First-principles data

Formula & Symmetry & System & observed & Functional & Remark & Result \\
\hline
In3GaAs2Bi2 & P-4m2 & - & - & DFT (PBE) & - & mass per unit volume 6.158 g/cc; mean nearest-neighbor separation 2.740 Å; length of lattice vector a 4.538 Å; c lattice constant 12.86 Å; average nearest-neighbor distance at the 4-coordinate Bi site 2.849 Å \\
AgP$_2$ & P2$_1$/c, monoclinic & - & formation enthalpy = -10.7 kcal/mol (298 K) & DFT (PBEsol) & - & E$_f$ 0.0 eV/atom \\
ordered ZnSn$_{0.5}$Ge$_{0.5}$O$_3$ & R3, rhombohedral & biaxial ε$_∥$ = -1.5%, (0001) plane & - & HSE06@PBE & - & calculated band gap 3.0 eV \\
InCuSn & I4/mmm, tetragonal & - & - & DFT (PBE) & - & E$_f$ 0.1 eV/atom \\
CoPtNiSi6 & P3m1, trigonal & - & - & MACE-MPA-0 (machine-learned potential) & - & modulus of rigidity (Hill average) 38.54 GPa; Hill Young's modulus E$_H$ 107.1 GPa; c$_{11}$ 210.4 GPa; c$_{12}$ 126.9 GPa; c$_{13}$ 138.1 GPa; c$_{33}$ 236.8 GPa \\
TiNi2Ag & Fm-3m & - & - & DFT (PBEsol) & - & E$_f$ -0.2 eV/atom \\
Ba$_2$BiTaO$_6$ & Pmm2, orthorhombic & uniaxial [001] strain of +2% & Ba2BiTaO6 (R-3): band gap = 3.2 eV (film, 40 nm, optical absorption) & DFT (PBE) & - & calculated band gap 2.1 eV \\
ordered Ga$_{0.5}$Al$_{0.5}$BN$_2$ & Cm, monoclinic & Cm ordered phase, 46% dissimilar pairs & - & DFT (PBE) & doubtful: it includes the strain energy of another functional's geometry & ΔE relative to the Cm ordered structure (54% unlike pairs) 53.59 meV atom⁻¹ \\
zinc-blende SiC & - & - & formation enthalpy = -0.325 eV/atom (3C, 298 K) & r2SCAN+rVV10 & doubtful: it includes the strain energy of another functional's geometry & E$_f$ -0.4 eV/atom \\
SrAl$_2$HfO$_6$ & P4/mmm, tetragonal & - & - & SevenNet-l3i5 (machine-learned potential) & - & bulk modulus B 188 GPa \\
In$_3$PAsSb & Cm, monoclinic & - & - & PBE+D3(BJ) & doubtful: it includes the strain energy of another functional's geometry & E$_f$ -0.1 eV/atom \\
delafossite CuAlO2 & R-3m & - & - & DFT (PBE) & - & ΔE relative to P3m1 -443.5 meV atom⁻¹ \\
ordered In$_{0.5}$Al$_{0.5}$As$_{0.5}$Sb$_{0.5}$ & P3m1, trigonal & - & - & DFT (PBE) & - & E$_f$ -0.2 eV/atom \\
TiAlO3 & R3c & - & - & DFT-LDA & - & average volume per atom 9 Å3/atom \\
NbPtS4 & P-3m1 & - & - & PBE+D3(BJ) & - & near-Fermi-level density of states (DOS, window half-width ≈ 0.2 eV) 0.388 states/eV per atom \\
Cs$_2$MgH$_2$F$_2$ & I4/mmm, tetragonal & uniaxial [001] strain of +3% & - & HSE06@PBE & - & calculated band gap 4.8 eV \\
YPt$_5$ & P6/mmm, hexagonal & - & - & PBE+SOC & - & near-Fermi-level density of states (DOS, window half-width ≈ 0.2 eV) 0.709 states/eV per atom \\
W2IrNi & Pmmm & - & - & DFT (PBEsol) & - & E$_f$ -0.1 eV/atom \\
WZrSe$_3$Te & P3m1, trigonal & keeping the WMoSe$_3$Te lattice & - & DFT (PBEsol) & - & near-Fermi-level density of states (DOS, window half-width ≈ 0.2 eV) 0.387 states/eV per atom \\
GeO$_2$ & R32, rhombohedral & - & GeO2 (amorphous): Poisson's ratio = 0.192, longitudinal speed of sound = 3.61 km/s (290 K), transverse speed of sound = 2.21 km/s (290 K); GeO2 (tetragonal, P42/mnm): Debye temperature = 870 K & DFT (PBE) & - & c$_{33}$ 142.8 GPa; c$_{44}$ 23.80 GPa; ν (Hill average) 0.356; longitudinal sound speed in the polycrystalline material 4.452 km/s; polycrystalline transverse sound velocity 2.106 km/s; elastic Debye temperature θ$_D$ 262.5 K \\
Sb$_2$Te$_3$ & - & sheet, isotropic in-plane strain of +1.5% & - & PBE+D3(BJ) & - & EA 4.4 eV \\
BaPbZr2O6 & Pmm2 & +1.5% uniaxial strain along [001] & - & vdW-DF & doubtful & hole effective mass (harmonic mean over directions) 1.652 m_e \\
CdHgSTe & P4/mmm & at 1.5 GPa & - & DFT (PBEsol) & - & volume change -2.082 % \\
HfZrTi2O8 & Cmm2 & +1% uniaxial strain along [100], other dimensions held & - & MS2 & doubtful: the result may have an error that comes from the set-up or the analysis & CBM effective mass 1.33 m_e \\